Computed values

* ScGaN2 [C2/m]: DFT (PBEsol) cell volume per atom 10.4 Å3/atom
* Ba2BiTaO6 [C2/m], -1% biaxial strain in the (001) plane: PET-OMAD-S (machine-learned potential) cell volume per atom 15.4 Å3/atom
* Sn2SeTe [R-3m]: SevenNet-l3i5 (machine-learned potential) cell volume per atom 30.2 Å3/atom
* body-centered cubic Mg: MS2 cell volume per atom 22.6 Å3/atom; vs experiment: Mg (P63/mmc): volume 23.79 Å³/atom (diffraction)
* MnFe2Ni2 [I4mm], uniaxially strained by +2% along [001]: DFT (PBE) cell volume per atom 10.9 Å3/atom
* In3Al3N4As2 [P3m1]: DFT-LDA cell volume per atom 16.3 Å3/atom
* Cd2SeTe [R3m], -1.2% biaxial strain in the (0001) plane: DFT (PBEsol) cell volume per atom 30.7 Å3/atom
* TiCrN2 [R-3m], at a pressure of 3 GPa: MACE-MPA-0 (machine-learned potential) cell volume per atom 8.8 Å3/atom
* CdNi3O4 [Pm-3m]: DFT (PBEsol) cell volume per atom 10.2 Å3/atom
* Fe2Mn2Ni [I4mm]: DFT (PBEsol) (remark: not the ground state) cell volume per atom 11.0 Å3/atom
* ZnAlGaSe4 [I-4]: PET-MAD-S 1.6 (machine-learned potential) cell volume per atom 24.2 Å3/atom
* Li5HfP3 [C2/c], -2.4% (001) biaxial strain: DFT (PBE) cell volume per atom 17.2 Å3/atom
* Ta3W2Ru5 [P2/m], -2% biaxial strain in the (001) plane: DFT (PBE) cell volume per atom 15.4 Å3/atom
* Zr3CN2 [P-3m1], -1% (0001) biaxial strain: DFT (PBEsol) cell volume per atom 12.0 Å3/atom
* 4H-SiC, at a pressure of 2.5 GPa: Tersoff (force field) cell volume per atom 10.2 Å3/atom; vs experiment: SiC (R3m) at ambient pressure: volume 10.36 Å³/atom (diffraction)
* trigonal Se [P3221], +1% biaxial strain in the (0001) plane: PBE+D3 cell volume per atom 26.4 Å3/atom; vs experiment: unstrained Se (P3221): volume 27.10 Å³/atom (diffraction)
* Pb2HfRuO6 [Fm-3m], +1.5% uniaxial strain along [110]: MACE-MPA-0 (machine-learned potential) cell volume per atom 13.6 Å3/atom
* C1b PtMnSb: DFT (r2SCAN) cell volume per atom 20.0 Å3/atom; vs experiment: volume 19.81 Å³/atom (diffraction)
* Ta2CO [P-6m2], at 15 GPa: PET-MAD-S 1.6 (machine-learned potential) cell volume per atom 10.7 Å3/atom
* ThCoGa4 [Cmcm], uniaxially strained by -4.5% along [001]: DFT (PBEsol) cell volume per atom 17.0 Å3/atom
* Ga5Al3As2Sb6 [Pm], uniaxially strained by +1.6% along [010]: DFT (PBEsol) cell volume per atom 27.5 Å3/atom
* Cs4PbSnSe6 [Cm]: DFT (PBE) cell volume per atom 43.5 Å3/atom
* InSn [R-3m]: MACE-MPA-0 (machine-learned potential) cell volume per atom 27.4 Å3/atom
* cubic ZrO2: DFT-LDA cell volume per atom 10.6 Å3/atom; vs experiment: volume 11.34 Å³/atom (diffraction)